{"formula": "Zr3Ti3Al2Si", "sg": "#189", "xc": "HSE06", "volume [Å³ per atom]": 18}
{"formula": "CoCuAl2", "sg": "#26", "xc": "r2SCAN+rVV10", "volume [Å³ per atom]": 12}
{"formula": "CsCl-type rubidium iodide", "xc": "PBEsol", "volume [Å³ per atom]": 41, "observed": "RbI (Fm-3m): volume = 49.21 Å³/atom (diffraction)"}
{"formula": "WRu2Cu", "sg": "Cmcm", "xc": "r2SCAN+SOC", "volume [Å³ per atom]": 14}
{"formula": "ScIrGa2", "sg": "#63", "case": "at 4.5 GPa", "xc": "PET-OMat-S (machine-learned potential)", "volume [Å³ per atom]": 16}
{"formula": "Hf4NbMoC6", "sg": "#12", "xc": "SOGGA11", "volume [Å³ per atom]": 12}
{"formula": "Mn3Pb", "sg": "#194", "xc": "PBEsol", "volume [Å³ per atom]": 14}
{"formula": "HfTi3N4", "sg": "Pm-3m", "xc": "SOGGA", "volume [Å³ per atom]": 10}
{"formula": "In4AlSbP4", "sg": "Imm2", "xc": "BEEF-vdW", "volume [Å³ per atom]": 27}
{"formula": "Ti4Cu3Hg", "sg": "#139", "xc": "MACE-MPA-0 (machine-learned potential)", "volume [Å³ per atom]": 16}
{"formula": "MoPd4", "sg": "I4/m", "xc": "r2SCAN", "volume [Å³ per atom]": 15}
{"formula": "HfCu2In", "sg": "#225", "xc": "BLYP", "volume [Å³ per atom]": 17}
{"formula": "Mg2PtAg", "sg": "#47", "xc": "MS-PBEl", "volume [Å³ per atom]": 17}
{"formula": "Mo6SiAs", "sg": "#200", "xc": "PBEsol", "volume [Å³ per atom]": 15}
{"formula": "Ag2ZnPbS2Te2", "sg": "#42", "xc": "HSE06", "volume [Å³ per atom]": 28}
{"formula": "MoAlSi", "sg": "#43", "xc": "SOGGA", "volume [Å³ per atom]": 14}